DFT results

## NaLiZnSe2(010) [C2/m], 8.1 Å film
HSE results
computed smallest direct gap: 2.799 eV

## SrHN(110) [I4mm], 13.2 Å film
GGA-PBEsol results
computed smallest direct gap: 1.105 eV

## ZnSe [R3m]
HSEsol results
computed smallest direct gap: 2.227 eV
experimental value: ZnSe (F-43m): band gap = 2.58 eV (298 K)

## alpha-ZrNCl [Pmmn]
HSE06+D3(BJ) results
computed smallest direct gap: 2.915 eV
experimental value: ZrNCl (R-3m): smallest direct gap = 3.4 eV (at an unstated temperature, by optical absorption)

## ordered GaSe0.75S0.25 [Pmc2_1]
rVV10 results
computed smallest direct gap: 0.555 eV

## Li3YAs2, film with its surfaces parallel to the (10-10) planes, about 11 Å thick (on the ordered crystal's own axes), with Na for the outermost Li
HSEsol results
computed smallest direct gap: 0.593 eV

## NaSO2 [P2/c], (001) surface, 5.8 Å film
HSE results
computed smallest direct gap: 3.804 eV

## LiBeN(001) [P2_1/c], 9.4 Å film
HISS results
computed smallest direct gap: 3.350 eV

## KCaBrI2(010) [P2_1/m], 9.1 Å film
LDA results
computed smallest direct gap: 3.926 eV

## Mg2HgS3 [Fdd2]
HSE12 results
computed smallest direct gap: 3.103 eV

## GaSF [Pnnm], atomically thin sheet, 1 layer
r²SCAN+D3(BJ) results
computed smallest direct gap: 4.404 eV

## In3Ga2P2As3 [Cm], (010) surface, 6.2 Å film
HSE results
computed smallest direct gap: 1.416 eV

## MgTe2 [Pnnm], (010) surface, 14.1 Å film
HISS+SOC results
computed smallest direct gap: 1.689 eV

## Pt2PdSe6 [P-31m], atomically thin sheet, 2 layers
r²SCAN+rVV10 results
computed smallest direct gap: 0.339 eV

## GaAl2B2N5(010) [Imm2], 14.3 Å film
mTASK results
remark: doubtful: the result may have an error that comes from the set-up or the analysis
computed smallest direct gap: 3.396 eV

## RbLiO(110) [Pnma], 9.2 Å film
HSE results
computed smallest direct gap: 1.996 eV

## BaCaHgBi2(010) [Cmc2_1], 9.3 Å film
HSE results
computed smallest direct gap: 0.386 eV

## γ′-GaSe, atomically thin sheet, 1 layer
r²SCAN+D3(BJ) results
computed smallest direct gap: 2.483 eV
experimental value: bulk GaSe (phase not stated): smallest direct gap = 2.02 eV (single crystal, 298 K)

## GeAs2Te4 [R-3m], atomically thin sheet, 1 layer
TASK results
computed smallest direct gap: 0.709 eV

## Bi5SbS4Te5 [Cm], sheet, 2 layers
HISS+SOC results
computed smallest direct gap: 0.583 eV

## Y2LuScO6(010) [P2_1/c], 10.9 Å film
HSE03 results
computed smallest direct gap: 4.597 eV

## CuCoS2 [R-3m]
TM results
computed smallest direct gap: 1.055 eV

## KInS(001) [Cmcm], 6.0 Å film
LDA results
computed smallest direct gap: 1.591 eV

## BaAs3(010) [P2_1/c], 7.8 Å film
HSE results
remark: doubtful: the gap is so narrow that the bands may be crossed or inverted
computed smallest direct gap: 0.182 eV

## SrAg2GeS4(110) [Pmn2_1], 10.6 Å film
HSEsol results
computed smallest direct gap: 2.944 eV

## BaNCOI(001) [Pnma], 5.9 Å film
HSE results
computed smallest direct gap: 5.290 eV

## ordered InP0.5As0.5(100) [Pmn2_1], 8.5 Å film
HSE results
computed smallest direct gap: 1.715 eV

## Ca2MgO3(11-20) [P-3m1], 8.1 Å film
HSE results
computed smallest direct gap: 3.371 eV

## Cs5HF4 [I4/m]
HSE results
computed smallest direct gap: 4.794 eV

## SnGe2(100) [I-4m2], 4.2 Å film, hydrogen-capped
r²SCAN results
computed smallest direct gap: 1.339 eV

## cotunnite (PbCl2) [Pnma], (110) surface, 7.2 Å film
GGA-PBEsol results
computed smallest direct gap: 3.420 eV
experimental value: bulk PbCl2 (orthorhombic, Pnma): band gap = 4.88 eV (298 K)

## FrCdI3 [C2/m]
HSE03 results
computed smallest direct gap: 3.637 eV